Calculated properties

With r2SCAN+rVV10, we obtain for ScAs3Se2Te4 (R3m) an enthalpy of formation of -0.43 eV per atom. Calculations on BaCa3Te4 (P4/mmm) with MVS yield a hole effective mass (harmonic mean over directions) of 0.407 mₑ. With rigid-ion Morse (force field), we obtain for rutile tin(IV) oxide (+0.75% biaxial strain in the (100) plane) (remark: without LO-TO splitting) a highest-frequency Γ mode without LO–TO splitting of 850 cm⁻¹. In experiments on unstrained SnO2 (rutile, P42/mnm), the highest zone-centre phonon is 776 cm⁻¹ (single crystal, B2g, Raman). With HISS+SOC, we obtain for tetragonal double perovskite strontium zinc tungstate a calculated energy gap of 5.38 eV. With PBEsol+DMFT, we obtain for A15 IrMo3 (at 5 GPa) a calculated energy gap of 0.00 eV. In experiments on IrMo3 (Pm-3n) at ambient pressure, the band gap is 0 eV (a metal, no gap). Calculations on BiLiOSe (P4/nmm) with MACE-MPA-0+D3(BJ) (machine-learned potential) yield a lowest zone-center optical phonon frequency (negative if imaginary) of 49.99 cm⁻¹. Calculations on rocksalt boron nitride with B1WC yield a calculated energy gap of 2.48 eV. In the lab, BN (phase not stated) shows a band gap of 5.9 eV (298 K). With BEEF-vdW, we obtain for lithium gallium disulfide (I-42d) a calculated energy gap of 3.00 eV. Experimentally, LiGaS2 (Pna21) has a band gap of 4.15 eV.